{"formula": "ordered Sc2P0.5As0.5Bi", "sg": "Imma", "xc": "r²SCAN", "calculated band gap [eV]": 0.00}
{"formula": "Ag2CuSbSe4", "sg": "I-42m", "case": "(100) surface, 14.3 Å film", "xc": "r²SCAN", "mean distance to the nearest neighbour [Å]": 2.491, "distance between the film's outermost nuclei [Å]": 14.31, "shortest distance between two atoms [Å]": 2.407}
{"formula": "Sc3Pt2Ag3 intermetallic", "sg": "P-62m", "case": "(10-10)-oriented surface, d_slab = 6.3 Å", "xc": "PBEsol", "surface energy [J/m²]": 1.87}
{"formula": "Nb10Si6C", "sg": "P-31m", "case": "neutral native C interstitial, 34-atom supercell", "xc": "r²SCAN", "density of states within about 0.4 eV of the Fermi level [states/eV per atom]": 0.461}
{"formula": "CaHgO2 (calcium mercury oxide)", "sg": "C2/m", "xc": "r²SCAN", "bulk modulus [GPa]": 77}
{"formula": "InGa5Se5S", "sg": "Cm", "case": "2D form, 2-layer", "xc": "r2SCAN+D3(BJ)-ATM", "remark": "doubtful", "ionization potential [eV]": 5.64}
{"formula": "FeNbGe2 (iron niobium germanide)", "sg": "P4/nmm", "xc": "r²SCAN", "energy of formation [eV per atom]": -0.28}
{"formula": "barium cobaltate", "sg": "Cmcm", "case": "(100)-oriented surface, d_slab = 8.5 Å", "xc": "r2SCAN+rVV10", "remark": "doubtful: the smearing may have much effect on the result", "net moment [μB per atom]": 0.58}
{"formula": "ordered In0.6Ga0.4As0.4Sb0.6", "sg": "I-4m2", "xc": "HISS", "calculated band gap [eV]": 0.47}
{"formula": "Sr2AgO2Br", "sg": "R-3m", "xc": "r²SCAN", "lattice constant a [Å]": 4.012, "lattice constant c [Å]": 29.92}
{"formula": "TiCo4Ni4 intermetallic", "sg": "I4/mmm", "xc": "SOGGA", "net moment [μB per atom]": 0.75}
{"formula": "AgSe2NbO7", "sg": "Cmcm", "xc": "DD-RSH-CAM", "calculated widest gap near the Fermi level [eV]": 4.163, "calculated gap between filled and empty levels [eV]": 4.163, "measured": "band gap 3.12 eV (powder, 295 K, diffuse reflectance)"}
{"formula": "CaCu4SbAs", "sg": "Cmmm", "xc": "HSE06", "calculated band gap [eV]": 0.00}
{"formula": "Hf3ZnGa3 intermetallic", "sg": "C2/m", "xc": "HSE06", "remark": "doubtful: it includes the strain energy of another functional's geometry", "energy of formation [eV per atom]": -0.51}
{"formula": "Pb2TiRuO6 (lead titanium ruthenium oxide)", "sg": "Pm", "xc": "SevenNet-0+D3(BJ) (machine-learned potential)", "volume [Å³ per atom]": 13.7}
{"formula": "L21 NbNi2Sn", "case": "neutral Nb vacancy, relative to the pure elements, supercell of 32 atoms", "xc": "r²SCAN", "defect formation energy [eV]": 0.30}
{"formula": "CoNiGe (cobalt nickel germanide)", "sg": "Pmc21", "case": "(100)-oriented surface, d_slab = 9.4 Å", "xc": "r²SCAN", "density of states within about 0.2 eV of the Fermi level [states/eV per atom]": 0.554, "spin polarisation near the Fermi level [%]": -13.13, "largest spin moment on one atom [μB]": 1.746}
{"formula": "Ca2In8Sn intermetallic", "sg": "Cmmm", "case": "Ga substituting for In (site 3 of 3), 1 of 24 replaced", "xc": "r²SCAN", "substitution energy [eV]": 0.25}
{"formula": "CdZn3S3Te", "sg": "R3m", "case": "neutral Zn interstitial, 32-atom cell, from the pure elements", "xc": "r²SCAN", "defect formation energy [eV]": 1.78}
{"formula": "MnFeNiGa", "sg": "F-43m", "xc": "r²SCAN", "volume [Å³ per atom]": 11.7}
{"formula": "PbSnTe2 (lead tin telluride)", "sg": "R-3m", "case": "(11-20)-oriented surface, d_slab = 11.2 Å", "xc": "PBEsol", "surface energy [J/m²]": 0.42}
{"formula": "La2Sc3 intermetallic", "sg": "R-3m", "xc": "r²SCAN", "calculated band gap [eV]": 0.00}
{"formula": "InGaB2P4", "sg": "Amm2", "case": "Pb substituting for In, 1 in 4", "xc": "PET-MAD-S 1.6 (machine-learned potential)", "substitution energy [eV]": 1.59}
{"formula": "ordered CaAu2In0.5Al1.5", "sg": "P-4m2", "case": "neutral native Ca interstitial, relative to the pure elements, supercell of 30 atoms", "xc": "r²SCAN", "remark": "doubtful", "defect formation energy [eV]": 2.08}